{"compound": "Co3NiSi8", "space_group": "C2/m, #12", "system": "ε_[001] = -2.4%, uniaxial", "method": "GGA-PBE", "atomic volume [Å^3/atom]": 12.9}
{"compound": "B2 AuCd", "space_group": "Pm-3m, #221", "system": "+2.4% biaxial strain parallel to (001), zero out-of-plane strain", "method": "GGA-PBEsol", "theoretical energy gap [eV]": 0.00}
{"compound": "beta-Sn3N4", "space_group": "P63/m", "system": "+3% biaxial strain in the (0001) plane, other dimensions held", "method": "GGA-PBEsol", "E_strained − E_unstrained [meV/atom]": 22.20, "mean biaxial stress (tension positive) [GPa]": 6.908}
{"compound": "Ba4Sb3", "space_group": "I-43d, #220", "method": "MACE-MPA-0 (machine-learned potential)", "atomic volume [Å^3/atom]": 43.5}
{"compound": "Ba2ScNbO6", "space_group": "Pmm2", "method": "r²SCAN", "remark": "doubtful", "hole eff. mass (directional harmonic avg.) [m_e]": 1.679}
{"compound": "Ag2AlSn", "space_group": "P-6m2, #187", "method": "LDA", "Fermi-surface average of vF [10⁵ m/s]": 11.21}
{"compound": "BiAsSe2Te", "system": "2D sheet", "method": "HSE03", "remark": "doubtful", "electron affinity χ [eV]": 4.89}
{"compound": "Bi2RuFeO6", "space_group": "C2/m, #12", "method": "PET-OMat-S (machine-learned potential)", "minimum optical phonon frequency ω_min at the Γ point (imaginary modes negative) [1/cm]": -242.1}
{"compound": "Nb5Ti3N8", "space_group": "P2/m, #10", "system": "ε_[010] = -3%, uniaxial", "method": "GGA-PBEsol", "atomic volume [Å^3/atom]": 9.9}
{"compound": "LaBiAl2O6", "space_group": "P4_2/mcm, #132", "system": "at a pressure of 16 GPa", "method": "HSEsol", "remark": "doubtful: the step to a band edge, which was taken from another method's bands, may not hold here", "theoretical direct gap Eg,dir [eV]": 4.527}
{"compound": "TaWMo2Se8", "space_group": "Pmm2, #25", "system": "+3% (010) biaxial strain", "method": "PBE+D3(BJ)", "longest Ta bond length in the first coordination shell [Å]": 2.591, "strain component in the direction normal to (010) [%]": -1.066}
{"compound": "GeSi4", "space_group": "R-3m, #166", "method": "GGA-PBEsol", "theoretical direct gap Eg,dir [eV]": 1.156}
{"compound": "tetragonal perovskite BaTiO3", "method": "GGA-PBEsol", "atomic volume [Å^3/atom]": 12.8, "measured": "volume = 12.81 Å³/atom (298 K, diffraction)"}
{"compound": "AlBiO4", "space_group": "P3_121, #152", "method": "MACE-MPA-0 (machine-learned potential)", "ΔE (vs. P3221 phase) [meV/atom]": 0.00}
{"compound": "Y2Zn3Sb4", "space_group": "P-43m, #215", "system": "at a pressure of 1 GPa", "method": "GGA-PBEsol", "length of lattice vector a [Å]": 6.518, "density [g/cm³]": 5.162, "mean NN distance [Å]": 2.803, "Y-site bond length averaged over the 4 nearest neighbours [Å]": 2.823}
{"compound": "Zr2TiTaSi8", "space_group": "P2, #3", "method": "GGA-PBE", "remark": "doubtful: it includes the strain energy of another functional's geometry", "ΔHf [eV per atom]": -0.52}
{"compound": "MnRuPtCo", "space_group": "P4mm", "system": "on the lattice of MnFePtCo", "method": "GGA-PBEsol", "magnetization M [μB/atom]": 1.38}
{"compound": "In3GaSe2S2", "space_group": "P3m1, #156", "system": "at a pressure of 1.5 GPa", "method": "PBE+D3(BJ)", "relative volume change [%]": -4.465}
{"compound": "B3 AlAs", "system": "+2% (111) biaxial strain", "method": "HSE06@PBE", "theoretical direct gap Eg,dir [eV]": 2.127, "measured": "unstrained AlAs (cubic, F-43m): smallest direct gap = 2.95 eV"}
{"compound": "MgZnO2", "space_group": "Cm", "system": "Cm order with 50% unlike pairs", "method": "MACE-MPA-0 (machine-learned potential)", "atomic volume [Å^3/atom]": 12.3}
{"compound": "Mn3SnN", "space_group": "P-4m2, #115", "method": "r²SCAN", "N(E) within ~0.4 eV of EF [states/eV per atom]": 0.707, "max. atomic spin moment ms [μ_B]": 3.256, "measured": "Mn3SnN (T1 tetragonal (c/a > 1)): ordered moment = 3.5 μB (for Mn, Mn(III) site, approximate, preliminary data, neutron diffraction)"}
{"compound": "SiH", "space_group": "P-3m1, #164", "system": "-1% (0001) biaxial strain", "method": "LDA", "minimum optical phonon frequency ω_min at the Γ point (imaginary modes negative) [1/cm]": 386.6}
{"compound": "LiCoSc2", "space_group": "Fm-3m, #225", "method": "LDA", "atomic volume [Å^3/atom]": 15.2}
{"compound": "α-cristobalite SiO2", "space_group": "P4_12_12, #92", "system": "at a pressure of 4 GPa", "method": "GGA-PBEsol", "length of lattice vector a [Å]": 4.752, "cell parameter along the c axis [Å]": 6.447, "density [g/cm³]": 2.741, "mean NN distance [Å]": 1.620, "min. O–1NN distance [Å]": 1.620, "longest O bond length in the first coordination shell [Å]": 1.624, "measured": "SiO2 (P41212) at ambient pressure: a = 4.973, c = 6.926 Å (diffraction); SiO2 (low cristobalite, P41212) at ambient pressure: density = 2.3 g/cm³ (296 K)"}